DFT results

Formula & Space group & System & Method & Volume per atom [Å3/atom] & measured \\
\hline
NaInSe$_2$ & R$\bar{3}$m, rhombohedral & at 2 GPa & PBE+D3 & 23 & NaInSe2 (R-3m) at ambient pressure: volume = 23.79 Å³/atom (diffraction) \\
tetragonal PbTiO3 & P4mm & -1.6% biaxial strain in the (001) plane & DFT-LDA & 12 & unstrained PbTiO3 (P4mm): volume = 12.67 Å³/atom (158 K, diffraction) \\